Computed values

GW (G0W0 from HSE06) predicts that GaMoO4F (P4/nmm) (at 12 GPa) has a theoretical band gap E_g of 5.99 eV. r²SCAN gives AgScGeO4 (I-4) a lowest Γ-point phonon frequency excluding acoustic modes (imaginary reported as negative) of 61.97 cm^-1, an average high-frequency dielectric constant of 3.251, a directionally averaged long-wavelength refractive index of 1.803 and a refractive index difference n_e − n_o of -0.032. PBEsol gives Mg2Pb4TeSSe4 (C2/m, no. 12) (remark: without LO-TO splitting) a highest-frequency Γ mode without LO–TO splitting of 207 cm^-1. HSE06 gives CuAlTe2 (R3m) a heat of formation of -0.43 eV per atom. PBEsol predicts that InAl (Pmmn) has a direction-averaged ω_p of 9.546 eV and a direction-averaged ρλ of 6.987 10⁻¹⁶ Ω m². SevenNet-0 (machine-learned potential) predicts that Au3NbSe2Te2 (Cmm2, no. 35) (keeping the Ag3NbSe2Te2 lattice) (remark: without LO-TO splitting) has a highest-frequency Γ mode without LO–TO splitting of 245 cm^-1. HSEsol+SOC gives Cr3Si-type Ti3Pt (biaxially strained by +2% in the (111) plane, cell otherwise fixed) a theoretical band gap E_g of 0.00 eV. In the lab, unstrained Ti3Pt (Pm-3n) shows a band gap of 0 eV (a metal, no gap). SevenNet-0 (machine-learned potential) predicts that zinc-blende scandium nitride has a highest zone-center phonon frequency of the computed cell of 644.9 cm^-1. r2SCAN+D3(BJ) predicts that SrCaI4 (P2/m, no. 10) ((100) biaxial strain, ε = +2%) has a strain energy of 3.205 meV per atom and a ⟨σ_∥⟩ (tension positive) of 0.582 GPa. PBEsol gives MgAc2O4 (I4/mmm, no. 139) a lowest Γ-point phonon frequency excluding acoustic modes (imaginary reported as negative) of 61.63 cm^-1. MS2 predicts that AuInTe2 (I-42m, no. 121) has a theoretical band gap E_g of 1.31 eV. PBEsol+D3(BJ) predicts that Mg2ZnO3 (P-6m2, no. 187) ((0001) biaxial strain, ε = +1%) has a theoretical min. direct gap of 2.498 eV.